Computed values

At the PBEsol+U level, the (001) surface of TiO2 (Pnma) (18.1 Å film) shows an ionization energy of 6.2 eV. As measured, TiO2 (P42/mnm) has an ionisation energy of 7.36 eV (single crystal, (001) face, photoelectron spectroscopy).
At the GLLB-SC level, a 2D form of ordered W0.5Mo0.5Se2 (C2/m) (2 layers) shows a calculated band-gap energy of 1.8 eV. Experimentally, W0.5Mo0.5Se2 (monolayer, P63/mmc) has an optical gap of 1.65 eV (monolayer, 12 K, photoluminescence).
At the MACE-MPA-0 (machine-learned potential) level, cubic spinel Ge3N4 shows a formation energy of 0.0 eV per atom. Measurements on Ge3N4 (phase not stated) find a formation enthalpy of -63 kJ/mol, or -0.0933 eV/atom.
At the HSE06@PBE level, a 2D form of ordered PbS0.25Se0.5Te0.25 (Cm) (1 layer) (remark: doubtful) shows an ionization energy of 4.7 eV.
At the DFT (PBE) level, the (11-20) surface of Nb2CN (R-3m) (4.7 Å film) shows a DOS near EF (about ±0.2 eV) of 0.549 states/eV per atom.
According to DFT (PBEsol), a neutral O interstitial in Hf2TiNbN4 (Pmmm) (32-atom cell) has a maximum host-atom displacement of 0.483 Å.
At the DFT (PBEsol) level, hexagonal close-packed Al (remark: doubtful) shows a DOS near EF (about ±0.4 eV) of 0.390 states/eV per atom.
At the DFT (PBE) level, the (001) face of C3 Sc1 Zr2 (I4/mmm) (13.8 Å film) shows a DOS near EF (about ±0.2 eV) of 0.464 states/eV per atom.